{"compound": "Bi₄Ti₃O₁₂ (bismuth titanate)", "space_group": "C2/m, No. 12", "method": "optB88-vdW", "mean electron mass [electron masses]": 0.44}
{"compound": "TiSiO₄ (titanium orthosilicate)", "space_group": "P2, No. 3", "system": "under uniaxial strain of +3% in the [001] direction, other dimensions fixed", "method": "PBEsol", "mean distance to the nearest neighbour [Å]": 1.675, "shortest distance from O to its first shell of neighbours [Å]": 1.623, "longest distance from O to its first shell of neighbours [Å]": 1.812}
{"compound": "Mo2SbTe3", "space_group": "P3m1", "method": "PBE", "density of states within about 0.4 eV of the Fermi level [states/eV per atom]": 0.758}
{"compound": "CuW", "space_group": "P4/nmm, No. 129", "system": "(100) biaxial strain, ε = -1.6%", "method": "PW91", "density of states within about 0.2 eV of the Fermi level [states/eV per atom]": 0.545, "mean Fermi velocity [10⁵ m/s]": 3.974}
{"compound": "Hg₂CdS₃", "space_group": "Cm, No. 8", "method": "PBEsol", "energy of formation [eV per atom]": -0.4}
{"compound": "GeSiN₂O", "space_group": "P1, No. 1", "system": "ordered, space group P1, 64% unlike pairs", "method": "PBEsol", "volume [Å³ per atom]": 13}
{"compound": "ReLa₃O₈", "space_group": "Cmcm, No. 63", "system": "under uniaxial strain of +1% in the [100] direction", "method": "PW91", "calculated smallest direct gap [eV]": 1.871}
{"compound": "ZnSiN₂ (zinc silicon nitride)", "space_group": "R3m, No. 160", "method": "PBE", "volume [Å³ per atom]": 11}
{"compound": "Bi₄NO₄I", "space_group": "C2/m, No. 12", "method": "PBEsol", "volume [Å³ per atom]": 18}
{"compound": "AlB₅As₆", "space_group": "Amm2, No. 38", "method": "PBE+D3(BJ)", "remark": "doubtful", "density of states within about 0.4 eV of the Fermi level [states/eV per atom]": 0.072}
{"compound": "In₂GeSiO₇", "space_group": "Cm, No. 8", "system": "(001) biaxial strain, ε = -3%", "method": "PBEsol", "mean electron mass [electron masses]": 0.30}
{"compound": "orthorhombic barium metaplumbate", "method": "PBEsol", "volume [Å³ per atom]": 16, "experiment": "volume = 15.44 Å³/atom (diffraction)"}
{"compound": "ordered SrCl₀.₄Br₁.₆", "space_group": "P4/n, No. 85", "method": "PBEsol", "lattice constant a [Å]": 11.35, "lattice constant c [Å]": 6.930, "density [g/cm³]": 4.268, "mean distance to the nearest neighbour [Å]": 3.031}
{"compound": "Ga₂NAs", "space_group": "P3m1, No. 156", "system": "(0001) biaxial strain, ε = -2.4%", "method": "PET-MAD-S 1.6 (machine-learned potential)", "volume [Å³ per atom]": 16}
{"compound": "cubic perovskite PZO", "system": "Pmmm initial structure", "method": "PBEsol", "energy relative to the Pm-3m structure [meV/atom]": 0.00}
{"compound": "AlRuLa₂O₆", "space_group": "P4/mmm, No. 123", "system": "pressurized to 4 GPa", "method": "LDA", "density of states within about 0.2 eV of the Fermi level [states/eV per atom]": 0.275}